Experimentally, Ag3Sb (Pmm2) has a volume of 18.93 Å³/atom (diffraction). We ran LDA on Ag3Sb [Pmm2] and found that its volume is 18 Å^3/atom. Measurements on GaN (P63mc) find a volume of 11.52 Å³/atom (diffraction). We ran PBE on GaN [R-3m] and found that its volume is 12 Å^3/atom. When Al6CoRh3Ru2 [Pmmm] is calculated with r2SCAN, the volume is 13 Å^3/atom. When Ge5SiN8 [Pm] (uniaxially strained by -1% along [010]) is calculated with MACE-MPA-0 (machine-learned potential), the volume is 12 Å^3/atom. We ran PET-OMat-S (machine-learned potential) on ZnNiS2 [C2/m] and found that its volume is 17 Å^3/atom. Experiment gives K2IrF6 (P-3m1) a volume of 15.00 Å³/atom (diffraction). We ran MACE-MPA-0 (machine-learned potential) on K2IrF6 [P-3m1] and found that its volume is 16 Å^3/atom. We ran PBE+D3(BJ) on Mo2Se3Te [P3m1] and found that its volume is 21 Å^3/atom. When CoWGe [P-62m] ((10-10)-plane biaxial strain: -2%) is calculated with PBEsol, the volume is 13 Å^3/atom. When Al2PSb [R-3m] is calculated with PBEsol, the volume is 19 Å^3/atom. Experimentally, unstrained BAs (F-43m) has a volume of 13.63 Å³/atom (diffraction). We ran SevenNet-l3i5 (machine-learned potential) on cubic BAs [F-43m] (+1% biaxial strain in the (001) plane) and found that its volume is 14 Å^3/atom. We ran PBE on AlMn2Sb [P21] and found that its volume is 15 Å^3/atom. When AgCuIn2Na12O8 [Amm2] is calculated with r2SCAN, the volume is 18 Å^3/atom.